Simulation summary

We ran r²SCAN+D3(BJ) on HfZr3S8 (Pm) and found that its volume is 22.9 Å^3/atom.
We ran PBEsol on Cd2MgZn3Te6 (P1, #1) and found that its volume is 30.8 Å^3/atom.
We ran r2SCAN on Rb2Sr2AsSb (P4mm) and found that its volume is 42.9 Å^3/atom.
When Ir2B3 (P63/mmc, #194) is calculated with PBEsol, the volume is 10.1 Å^3/atom.
When InAl2As2Sb (Cm) is calculated with r²SCAN+SOC, the volume is 26.7 Å^3/atom.
We ran PBEsol on Fe3Ge (Fm-3m, #225) (+1% biaxial strain in the (110) plane) and found that its volume is 11.3 Å^3/atom. When unstrained Fe3Ge (P63/mmc) is measured, the volume is 12.21 Å³/atom (diffraction).
When AuCOBr (Pmmn) is calculated with HSE06+D3, the volume is 27.1 Å^3/atom.
When Sn3Te2I2 (C2/m, #12) is calculated with PBEsol, the volume is 35.9 Å^3/atom.
We ran r2SCAN on PtCoO2 (R-3m) (at 10 GPa) and found that its volume is 9.9 Å^3/atom.
We ran SOGGA11 on VNi (P4/mmm, #123) and found that its volume is 12.7 Å^3/atom.
We ran PBEsol on SrCa2Ga4 (Immm, #71) (+1.2% biaxial strain in the (001) plane) and found that its volume is 25.8 Å^3/atom.
When LuMnNO (P4/mmm, #123) is calculated with HSE06 (remark: not the ground state), the volume is 12.4 Å^3/atom.
We ran PET-OMAD-S (machine-learned potential) on SnSi7C8 (F-43m, #216) and found that its volume is 11.0 Å^3/atom.
We ran PET-OMat-S (machine-learned potential) on Sr4N2Se (Cmcm, #63) and found that its volume is 24.5 Å^3/atom.
When CdSnS3 (Pnma) is calculated with PBEsol, the volume is 21.3 Å^3/atom.
We ran PET-OMAD-S (machine-learned potential) on CuAl3 (Pm-3m, #221) and found that its volume is 14.7 Å^3/atom.
We ran SevenNet-l3i5 (machine-learned potential) on MgCu2Zn2O5 (R3m, #160) and found that its volume is 12.1 Å^3/atom.
When NbNiGe (F-43m, #216) is calculated with r2SCAN, the volume is 15.6 Å^3/atom.
When LaCuGa3 (Fmm2, #42) is calculated with HSE06, the volume is 19.3 Å^3/atom. Experimentally, LaCuGa3 (I4mm) has a volume of 19.17 Å³/atom (293 K, diffraction).
When Li3NbO4 (I-42m) is calculated with PET-OMat-S (machine-learned potential), the volume is 11.8 Å^3/atom. As measured, Li3NbO4 (C2/m) has a volume of 9.48 Å³/atom (300 K, diffraction).
When Ti3GeO8 (C222) is calculated with r2SCAN, the volume is 11.2 Å^3/atom.
We ran r2SCAN on WV2SiC4 (P3m1, #156) and found that its volume is 11.4 Å^3/atom.
We ran HSE06 on V2S3 (R-3c) and found that its volume is 15.0 Å^3/atom.
When Ca2BiSb2 (Immm) (+1.2% biaxial strain in the (100) plane) is calculated with rev-vdW-DF2, the volume is 31.5 Å^3/atom.
When Ge3HfO8 (P2/m, #10) is calculated with r2SCAN, the volume is 10.1 Å^3/atom.
When CoZn (Pm-3m, #221) is calculated with AM05, the volume is 11.3 Å^3/atom.
When CuAu2In (P4/mmm) is calculated with MS0, the volume is 16.4 Å^3/atom.
When Al4P3As (Pmm2) is calculated with PBEsol, the volume is 21.0 Å^3/atom.
We ran PBEsol on PtAgCu2 (Cmmm, #65) and found that its volume is 13.5 Å^3/atom.
When SrLaAgSe3 (Cmcm, #63) is calculated with r2SCAN, the volume is 27.8 Å^3/atom.
We ran r2SCAN on GaAl2P3 (I-4m2, #119) and found that its volume is 20.4 Å^3/atom.
When Cu2SiSe3 (Imm2, #44) is calculated with HSE06, the volume is 21.0 Å^3/atom.